First-principles data

rVV10 run on HfPtSe2Te2 [P2/m] finished: theoretical Eg = 0.0 eV
MACE-MPA-0 (machine-learned potential) run on Ti-Ta-Ru-Cu compound Ti3Ta2Ru4Cu [P4mm] (remark: without LO-TO splitting) finished: highest-frequency Γ mode without LO–TO splitting = 315 cm⁻¹
GGA-PBE run on W2S3Se, sheet (remark: doubtful) finished: VBM depth below vacuum = 5.3 eV
GGA-PBEsol run on CoPt [Pm-3m] (remark: doubtful: the cell is unstable against strain in DFT) finished: elastic stiffness c11 = 129.9 GPa, elastic stiffness c12 = 299.1 GPa, elastic stiffness c44 = 143.6 GPa
GGA-PBE run on NaBiZrTiO6 [Cm] finished: average volume per atom = 17 A^3/atom
SevenNet-0 (machine-learned potential) run on B2 CoFe [Pm-3m] (remark: without LO-TO splitting) finished: highest-frequency Γ mode without LO–TO splitting = 187 cm⁻¹
TPSS run on rock-salt lithium hydride, +1.6% uniaxial strain along [111] finished: theoretical Eg = 3.5 eV
LDA run on thallium chloride [F-43m] finished: ΔE relative to the B1 phase = 158.6 meV per atom
PBE+U run on Cs2CuCr3F12 [R-3m] finished: E_f = -2.9 eV/atom
PET-MAD-S 1.6+D3(BJ) (machine-learned potential) run on In2SeS [P-6m2] finished: average volume per atom = 28 A^3/atom
SCAN run on Cr3Si-type triniobium aluminide, -3% biaxial strain in the (001) plane finished: mean density of states in a window of roughly ±0.2 eV centred on EF = 1.084 states/eV per atom
LDA run on gold chromium oxide AuCrO2 [C2/m] finished: largest single-site spin moment (m_max) = 2.612 Bohr magnetons
GGA-PBE run on Ba3C [P63/mcm], +0.5% biaxial strain in the (0001) plane finished: mean density of states in a window of roughly ±0.2 eV centred on EF = 0.944 states/eV per atom
GGA-PBEsol run on Ga2Al2AsSb3 [Pm] finished: theoretical Eg (direct) = 0.152 eV
HSE06@PBE run on InAlPAs [P3m1], +1.5% uniaxial strain along [11-20] finished: theoretical Eg (direct) = 1.230 eV
GLLB-SC run on WSeTe [P-6m2], +1% biaxial strain in the (0001) plane finished: conduction-band effective mass = 0.44 m_e
LDA run on tin zinc oxide SnZnO2 [P4mm] (remark: doubtful) finished: hole effective mass (harmonic mean over directions) = 1.000 m_e
GGA-PBEsol run on SnSi2O6 [C222] finished: E_f = -2.1 eV/atom
r²SCAN run on hafnium titanate [C2/m], +3% uniaxial strain along [010] finished: conduction-band effective mass = 0.89 m_e
PET-OMAD-S (machine-learned potential) run on Ti-Mo compound TiMo [Cmmm], +1.12% shear strain between [100] and [010] finished: energy relative to the unstrained structure = 0.178 meV per atom, stress in shear = 0.353 GPa
GGA-PBE run on Cs2Pb2Cl3I3 [Pmm2], at 0.5 GPa finished: conduction-band effective mass = 0.26 m_e
GGA-PBEsol run on LiHgPO4 [Pnma] finished: mass density = 5.939 g/cc, average distance from each atom to its closest neighbor = 1.731 angstrom, unit-cell edge length a = 10.99 angstrom, cell parameter along the b axis = 6.404 angstrom, cell parameter along the c axis = 4.805 angstrom, ⟨d⟩ from the Hg site to its 6 NNs = 2.369 angstrom
EAM (force field) run on Fe-Pd compound Fe2Pd [P-6m2] finished: compression modulus = 137 GPa
WC run on CuO [P42/mmc] finished: average volume per atom = 11 A^3/atom; vs lab value: CuO (C2/c): volume 10.13 Å³/atom (diffraction)